Computed values

1. ZrCuSn in P63mc: PET-OMat-S (machine-learned potential) (remark: without LO-TO splitting) highest optical phonon frequency at Γ 208 1/cm
2. rhombohedral NaMoCl6 (sodium molybdenum chloride) in No. 148: DFT-r2SCAN (remark: without LO-TO splitting) highest optical phonon frequency at Γ 361 1/cm
3. hexagonal WMoS4 (tungsten molybdenum sulfide) in No. 187, uniaxially strained by -1% along [11-20]: GFN1-xTB (tight binding) (remark: doubtful: it relaxed to a cell whose proportions differ from the given one's by over 8%; without LO-TO splitting) highest optical phonon frequency at Γ 447 1/cm
4. orthorhombic V2H (vanadium hydride) in No. 21: SOGGA (remark: without LO-TO splitting) highest optical phonon frequency at Γ 1594 1/cm
5. trigonal In4Al2AsSb5 in No. 156, +2% (0001) biaxial strain: PET-OMat-S (machine-learned potential) (remark: without LO-TO splitting) highest optical phonon frequency at Γ 298 1/cm
6. monoclinic Sn2GeSiO8 in No. 12: DFT-r2SCAN (remark: without LO-TO splitting) highest optical phonon frequency at Γ 833 1/cm
7. orthorhombic Li2SnO3 (lithium tin oxide) in No. 65: DFT-PBEsol (remark: without LO-TO splitting) highest optical phonon frequency at Γ 609 1/cm
8. cubic Ca3ZnO (calcium zinc oxide) in No. 221: AM05 (remark: without LO-TO splitting) highest optical phonon frequency at Γ 272 1/cm
9. rhombohedral AlN (aluminum nitride) in No. 160: DFT-r2SCAN (remark: without LO-TO splitting) highest optical phonon frequency at Γ 876 1/cm; vs measured: AlN (F-43m): highest zone-centre phonon 646 cm⁻¹ (film, infrared spectroscopic ellipsometry)
10. L12 PtCo3: PET-OMat-S (machine-learned potential) (remark: without LO-TO splitting) highest optical phonon frequency at Γ 215 1/cm
11. cubic YCu4Al intermetallic in No. 216: PET-MAD-S 1.6 (machine-learned potential) (remark: without LO-TO splitting) highest optical phonon frequency at Γ 290 1/cm
12. monoclinic ZrVSi2O7 in No. 5: CHGNet 0.3.0 (machine-learned potential) (remark: without LO-TO splitting) highest optical phonon frequency at Γ 1008 1/cm